Task: estimate the DFT-PBEsol result for the (001) surface of rutile GeO2 (P42/mnm) (5.8 Å film).
Answer: CBM depth below vacuum 5.9 eV

Task: estimate the DFT (LDA) result for HfZrNi2Sn2 (R3m, No. 160).
Answer: length of lattice vector a 4.244 Å, c 20.80 Å, mass density 9.591 g cm⁻³, mean NN distance 2.589 Å and min. internuclear distance 2.579 Å

Task: estimate the HSE06@PBE result for a Ba2CdAs2(100) slab (Cmc2_1, No. 36) (6.8 Å thick film).
Answer: CBM depth below vacuum 2.6 eV

Task: estimate the HSE06@PBE result for Ga2TeSe (R3m, No. 160).
Answer: theoretical minimum direct band gap 0.992 eV
Experiment gives GaTe0.5Se0.5 (alloy, monoclinic, C2/m) a band gap of 1.8 eV (nanostructure, photoluminescence).

Task: estimate the rSCAN result for a chalcopyrite silver aluminium selenide(110) slab (I-42d, No. 122) (10.4 Å thick film).
Answer: ionization potential (IP) 6.1 eV

Q: What does DFT (LDA) give for Pb4Te3S (Pm-3m, No. 221) (remark: doubtful)?
A: The GH is 31.60 GPa, the modulus of elasticity (Hill average) is 78.90 GPa, the Voigt-Reuss-Hill Poisson ratio ν_VRH is 0.248, the longitudinal sound velocity vl (polycrystalline) is 3.329 km s⁻¹, the isotropic aggregate VS is 1.927 km s⁻¹ and the ΘD (elastic) is 204.2 K.

Q: What does DFT (LDA) give for NbWS4 (Cm)?
A: The electronic density of states near the Fermi level (within about 0.2 eV) is 0.469 states/eV per atom.

Q: What does DFT-PBEsol give for CdMg3ZnTe5 (Pm)?
A: The Zn–neighbour distance averaged over the 4 closest atoms is 2.669 Å and the Mg–neighbour distance averaged over the 4 closest atoms is 2.783 Å.

Task: estimate the DFT (LDA) result for a neutral Al monovacancy (site 2 of 2) in AlGaAs2 (Cm, No. 8) (supercell of 32 atoms).
Answer: mean radial shift ⟨Δr⟩ of the defect's first neighbours (negative if inward) -0.229 Å and maximum displacement of a host atom from its unrelaxed position 0.287 Å

Q: What does DFT-r2SCAN give for a neutral Si vacancy (site 1 of 4) in SnGeSi4N8 (Pm) (28-atom cell)?
A: The net spin magnetisation per cell is 4 μ_B and the maximum site-projected spin moment is 0.800 μ_B.

Q: What does MACE-MPA-0 (machine-learned potential) give for YInAl6O12 (P1, No. 1)?
A: The volume per atom is 11 A^3/atom.

Task: estimate the DFT-PBEsol result for a two-dimensional structure of SnBiSbTe4.
Answer: enthalpy of formation -0.2 eV per atom

Task: estimate the PET-OMat-S (machine-learned potential) result for Zn substituting for Al in MoAlSi (P3212) (1 in 9).
Answer: ΔE_sub 1.1 eV

Q: What does DFT-PBE give for a molybdenum diphosphide(010) slab (Cmc2_1, No. 36) (5.6 Å thick film)?
A: The electronic density of states near the Fermi level (within about 0.2 eV) is 0.573 states/eV per atom.

Q: What does HSE06@PBE give for a sheet of Sb2Se2Te (R3m) (3 layers) (remark: doubtful)?
A: The ionization potential (IP) is 5.4 eV.

Q: What does DFT-PBEsol give for a β-LiPb(110) slab (Pm-3m, No. 221) (7.6 Å thick film) (remark: doubtful)?
A: The electronic density of states near the Fermi level (within about 0.2 eV) is 0.365 states/eV per atom.